Computed values

Pd₈Ge in Cmmm, compare: mixture / RPBE / GGA-RPBE atomic volume 16.28 Å^3/atom / E_form (GGA-RPBE) -0.181 eV atom⁻¹
CrWO₄ in C2/m / DFT-HSE06 / theoretical band gap 1.84 eV
LaRuRh₂Si₂ in Imma, spin-orbit: if heavy / r2SCAN with the coupling to phonons / r2SCAN electronic specific heat coefficient γ, including any spin-orbit correction 7.28 mJ/(mol K²)
BaB3N3F2 in P-3 / the Bethe-Salpeter equation (on r2SCAN's bands) / BSE-calculated electron–hole binding energy of the lowest-lying spin-singlet exciton 1.168 eV / energy of the first bright exciton relative to the lowest singlet exciton 28 meV / energy spacing from the lowest singlet exciton (S1) to the first nondark one 28 meV / first bright exciton's total oscillator strength 12.61 per nm³ / oscillator strength of the first bright exciton along its strongest polarization direction 18.9 per nm³ / exciton singlet–triplet splitting 117.2 meV
anatase TiO₂ in I4₁/amd, temperature: 300 / DFT-HSE06 / BTE-predicted c-direction phonon thermal conductivity κph at room temperature in HSE06 6.31 W/mK [measured: TiO2 (I41/amd): thermal conductivity = 4.3 W/(m K) (film, 345 nm, along c, 295 K, time-domain thermoreflectance)]
CaNi8F24 in Pm-3, wavelength: 555, thickness: 200 / DFT-r2SCAN / polarization-dependent reflectance difference (555 nm) 0 points
Li19Cu2Zn3Si8 in P-4 / DFT-r2SCAN / formation energy -0.27 eV atom⁻¹
NH₄ZnF₃ in P-4m2, (112) surface / r2SCAN+rVV10 / surface energy γ 0.63 J/m²
Mg₃VS₄ in Pm-3m, temperature: 300, grain: 20 / r2SCAN+rVV10 (remark: without scattering by spins) / largest eigenvalue of κ_lat (r2SCAN, phonon BTE, T = 300 K) 22.93 W/mK / κL (avg., isotopically pure, 300 K, r2SCAN-BTE) 23.71 W/mK / r2SCAN-BTE κl ∥ a at room temperature 22.93 W/mK / BTE-calculated b-direction phonon thermal conductivity κph at room temperature in r2SCAN 22.93 W/mK / phonon thermal conductivity along the c axis at room temperature from r2SCAN Boltzmann transport calculations 22.93 W/mK
Rb₂Se₂O₇ in C2/c / DFT-r2SCAN / elastic shear modulus 10 GPa / Young's modulus 27 GPa
KCa₃GaAl₂Ge₃O₁₄ in Cm / r2SCAN+rVV10 / formation energy -2.66 eV atom⁻¹
BeWO(PO₄)₂ in P2/c / DFT-r2SCAN / average volume per atom 11.6 Å^3/atom
CaO₂ in C2/c / r2SCAN, quasi-harmonic to first order / average linear CTE at room temperature (r2SCAN) 12.2 10⁻⁶/K / r²SCAN mean coefficient of linear thermal expansion (CLTE) between 300 and 1000 K 13.8 10⁻⁶/K / average Grüneisen parameter at room temperature (r2SCAN) 1.34 / r2SCAN thermal pressure coefficient at room temperature 3.50 MPa/K
CaGeO₃ perovskite in Pnma / DFT-HSE06 / theoretical minimum direct energy gap 3.98 eV / bandgap calculated with spin–orbit coupling (SOC) 3.91 eV / density 5.17 g/cm³ / decomposition energy (negative if stable) 95 meV atom⁻¹ [measured: density = 5.17 g/cm³ (perovskite)]
Zn₂BiSb₃ in P2₁/c, (110) surface / DFT-r2SCAN / surface energy γ 0.33 J/m²
spinel AgIn₅S₈ / r2SCAN+rVV10 / magnetic moment per atom 0.00 μ_B/atom
phenacite (Be₂SiO₄), temperature: 300, grain: 1000 / DFT-r2SCAN / largest eigenvalue of κ_lat (r2SCAN, phonon BTE, T = 300 K) 80.73 W/mK / κL (avg., isotopically pure, 300 K, r2SCAN-BTE) 61.36 W/mK / Γ_4ph/Γ_total of heat-carrying phonons at room temperature (r2SCAN, BTE) 2.8 % / mean free path above which phonons carry half of the heat at room temperature (Boltzmann transport, r²SCAN) 167.4 nm / r2SCAN-BTE κl ∥ a at room temperature 50.90 W/mK / BTE-calculated b-direction phonon thermal conductivity κph at room temperature in r2SCAN 50.90 W/mK
Ba₂AuP in I4₁/amd / phonons at Γ and the response to a field (r2SCAN+rVV10) / zero-frequency dielectric constant ε(0) given to AMSET 19.3 / effective polar phonon energy 23 meV
TiWC₂ in R-3m / DFT-r2SCAN / average volume per atom 10.2 Å^3/atom
AgInTe₂ in R3m / DFT-r2SCAN / magnetic moment per atom 0.00 μ_B/atom
LiGa₂SnSb in R3m, temperature: 300 / Boltzmann equation in PET-MAD, on a structure that the potential relaxed and DFT didn't / mode-averaged relative phonon linewidth ⟨Γ/ω⟩ (MLFF + BTE, 300 K) 1.31 % / MLIP-BTE fraction of phonon thermal conductivity arising from intermode tunneling at room temperature 0.77 % / MLIP-BTE ratio of four-phonon to total scattering for heat-conducting modes at room temperature 11.9 % / Λ at κ_cum/κL = 0.5 (MLP-based phonon BTE, 300 K) 48.3 nm
ZnBe₄Se₅ in R3m / r2SCAN+rVV10 / elastic shear modulus 48 GPa / Young's modulus 120 GPa
AlSi₂C₂N in Pmn2₁ / DFT-r2SCAN / theoretical minimum direct energy gap 1.95 eV
Pd₃SnO₈ in Pm / DFT-r2SCAN / compression modulus 159 GPa
Ir₃In₃Ge₄ in Im-3m, spin-orbit: if heavy / the Boltzmann equation for a metal (r2SCAN, scaled by Ziman's formula, with PBEsol's spin-orbit correction) / phonon-limited resistivity at 77 K from the Ziman formula (r2SCAN, including any spin-orbit correction) 9.17 uOhm cm
KBa₂CaHf₃TaO₁₂ in P1, temperature: 300 / Boltzmann equation in PET-MAD, on a structure that the potential relaxed and DFT didn't / MLIP-BTE ratio of four-phonon to total scattering for heat-conducting modes at room temperature 13.1 % / Λ at κ_cum/κL = 0.5 (MLP-based phonon BTE, 300 K) 1.8 nm / lattice thermal conductivity κa at room temperature (Boltzmann transport, ML potential) 2.18 W/mK / κ_lat along the b axis at room temperature from the phonon Boltzmann equation with a machine-learned potential 2.33 W/mK / lattice contribution to the c-axis thermal conductivity at room temperature from Boltzmann transport theory with a machine learning potential (MLP) 2.27 W/mK
CaSc4B4ON2 in P-3m1 / DFT-r2SCAN / average volume per atom 11.1 Å^3/atom
1T-NbS2 in P-3m1 / r2SCAN+rVV10 / magnetic moment per atom 0.00 μ_B/atom
MoTe2 in P21/m / vdW-DF-cx / density 7.82 g/cm³ / decomposition energy (negative if stable) 15 meV atom⁻¹ / electronic density of states at the Fermi level N(EF) 0.33 per eV per atom [measured: density = 7.67 g/cm³ (β, monoclinic)]
Ra2SiO4 in C2/m / DFT-r2SCAN / elastic shear modulus 27 GPa / Young's modulus 72 GPa
sapphire (Al₂O₃), temperature: 300 / Boltzmann equation in the hybrid HSE06 / HSE06-BTE ⟨κl⟩ at room temperature 36.28 W/mK / lowest principal lattice thermal conductivity κ_lat at room temperature with the HSE06 hybrid functional 35.1 W/mK / ratio of maximum to minimum directional lattice thermal conductivity at room temperature from the Boltzmann transport equation with HSE06 1.10 / mean ratio of phonon linewidth to phonon frequency at room temperature from the Boltzmann equation with HSE06 force constants 0.73 % / coherence (tunnelling) conductivity normalised to total κL at room temperature (HSE06 + BTE) 1.69 % [measured: thermal conductivity = 0.29 W/(cm K) (ceramic, sintered)]
Ti2AlB2N2 in R-3m / DFT-r2SCAN / density 4.66 g/cm³ / decomposition energy (negative if stable) 145 meV atom⁻¹ / atomisation energy per atom 6.34 eV atom⁻¹ / electronic density of states at the Fermi level N(EF) 0.17 per eV per atom